compound & space group & system & measured & theory & remark & result \\
\hline
silicon disulfide (SiS₂) & #205 & (001) slab, t_film = 5.7 Å & - & revPBE & doubtful: the cells may differ in a second way, such as a distortion that only some of them made, so their differences needn't come from the stated change & ionization potential 5.72 eV \\
Al₆Co₂RhRu₃ & #10 & - & - & DFT-PBE & - & density of states within about 0.4 eV of the Fermi level 0.498 states/eV per atom \\
ZnSiCl₆ & - & two-dimensional structure & - & DFT-PBEsol & - & electron affinity 3.63 eV \\
2H-molybdenum disulphide & #194 & - & - & DFT (LDA) & - & computed widest gap near the Fermi level 0.798 eV; computed gap between filled and empty levels 0.798 eV \\
fcc gold & - & (111) slab, t_film = 9.4 Å & bulk Au (Fm-3m): band gap 0 eV (a metal, no gap) & MS2 & - & computed band gap 0.00 eV \\
α-quartz SiO2 & P3121 & (0001) surface, 5.5 Å film & SiO2 (phase not stated): electron affinity 0.9 eV & DFT-PBE & - & electron affinity 4.58 eV \\
zirconium (Zr) & - & slab cut parallel to the (111) plane, approximately 10 Å thick, with Ta on the outermost Zr sites & - & PW91 & - & work function 4.73 eV \\
In₂Au & - & slab cut parallel to the (111) plane, approximately 11 Å thick, with Sn on the outermost In sites & - & DFT (LDA) & - & work function 4.46 eV \\
Ba2SnPbS4 & P21 & - & - & DFT (LDA) & - & hole mass (harmonic mean over directions) 0.604 m_e; energy of mixing from BaSnS2 and BaPbS2 in the P21/c structure 3.664 meV/atom \\
LiZn & Pm-3m & - & - & DFT-PBEsol & - & lattice constant a 3.040 Å; density 4.276 g/cm³; mean distance to the nearest neighbour 2.632 Å; shortest distance between two atoms 2.632 Å \\
In₂SrP₂ & #194 & La at the Sr position (La_Sr), 1-in-6 replacement & - & DFT-PBE & - & lattice constant a 4.152 Å; lattice constant c 18.03 Å; mean distance from the doped site to its 6 nearest neighbours 3.029 Å; change in volume per atom 0.457 % \\
SnSb₂S₂Te₂ & #160 & - & - & optB88-vdW & - & volume 30.0 Å³/atom \\
HfNbCN & R3m & neutral Nb-on-Hf antisite, 28-atom cell, from the pure elements & - & MACE-MPA-0 (machine-learned potential) & - & formation energy 1.33 eV \\
niobium monocarbide (NbC) & - & slab cut parallel to the (001) plane, approximately 11 Å thick, with Sc on the outermost Nb sites & - & DFT-PBE & - & work function 3.27 eV \\
orthorhombic platinum silicide & #62 & - & formation enthalpy -120 kJ/mol (298.15 K) & r²SCAN+SOC & doubtful: it includes the strain energy of another functional's geometry & formation energy -0.66 eV/atom \\
NaLiH4O2Cl2 & Cmcm & - & - & DFT (LDA) & doubtful: it includes the strain energy of another functional's geometry & formation energy -1.54 eV/atom \\
aluminum antimonide (AlSb) & - & slab cut parallel to the (110) plane, approximately 9 Å thick, with As on the outermost Sb sites & - & DFT-r2SCAN & - & ionization potential 5.23 eV \\
CdMgSSe & #156 & - & - & DFT-PBE & - & highest zone-centre vibration of the computed cell 320.8 cm⁻¹ \\
CuAgLa₂Se₄ & #28 & - & - & BLYP & doubtful: it includes the strain energy of another functional's geometry & formation energy -1.27 eV/atom \\
cubic cadmium telluride & - & (110) slab, t_film = 11.7 Å & ionisation energy 5.8 eV ((110) face) & SCAN & - & ionization potential 5.48 eV \\
HfTiZr2Si4O16 & C2 & neutral O vacancy (site 3 of 8), 24-atom cell & - & PBE0 & - & computed gap between filled and empty levels 2.702 eV \\
MnP & Pnma & (100) surface, 7.7 Å film & - & DFT-PBEsol & - & magnetic moment 0.85 μB/atom \\
yttrium orthoaluminate (YAlO₃) & - & slab cut parallel to the (112̄0) plane, about 8 Å thick, orientation given in the ordered crystal's axes, with selenium in place of the outermost oxygen & - & DFT-PBEsol & - & mean distance to the nearest neighbour 2.010 Å; height between the outermost atoms 8.833 Å; distance from a replaced site to the nearest atom of the rest of the film 2.422 Å \\
Al₂Ga₃P₅ & #160 & (112̄0) slab, t_film = 7.8 Å & - & DFT-PBEsol & doubtful: it includes the strain energy of another functional's geometry & surface energy 0.91 J/m2 \\